Calculated properties

| Crystal | Space group | System | Theory | Remark | Highest zone-center phonon frequency [cm⁻¹] | measured |
|---|---|---|---|---|---|---|
| rutile zinc difluoride | P42/mnm, #136 | sheared by +0.75% between the [001] and [100] axes | DFT (PBE) | without LO-TO splitting | 480 | unstrained ZnF2 (P42/mnm): highest zone-centre phonon 522 cm⁻¹ (polarized Raman scattering at room temperature) |
| Zn2MgSe3 | P3m1, #156 | - | r2SCAN meta-GGA | without LO-TO splitting | 313 | - |
| ZnCuO2 | R-3m, #166 | - | SevenNet-l3i5 (machine-learned potential) | without LO-TO splitting | 435 | - |
| ZrSr2Si2O8 | P4bm, #100 | - | SevenNet-l3i5 (machine-learned potential) | without LO-TO splitting | 1011 | - |
| InCuPt | F-43m, #216 | - | MACE-MPA-0 (machine-learned potential) | without LO-TO splitting | 193 | - |
| AlPd5I2 | - | ultrathin sheet, uniaxial strain of +1.5% in the sheet plane, transverse to the shortest primitive vector | MACE-MPA-0 (machine-learned potential) | without LO-TO splitting | 245 | - |
| NaMgNdHg | F-43m | - | DFT (PBEsol) | not the ground state; without LO-TO splitting | 191 | - |
| ordered W0.5Mo0.5Se2 | P-6m2, #187 | - | optB88-vdW | without LO-TO splitting | 335 | - |
| Ti4LaCa2NaO12 | P-42m, #111 | - | SevenNet-0 (machine-learned potential) | without LO-TO splitting | 785 | - |
| ceria (cerium dioxide) | Fm-3m, #225 | - | revPBE | without LO-TO splitting | 410 | highest zone-centre phonon 464 cm⁻¹ (cubic fluorite, ceramic, 300 K, Raman scattering) |
| ordered Sc0.625Al0.375N | P3m1, #156 | - | PET-MAD-S 1.6 (machine-learned potential) | without LO-TO splitting | 786 | - |
| titanium monosilicide | Cmmm, #65 | - | MACE-MPA-0 (machine-learned potential) | without LO-TO splitting | 376 | - |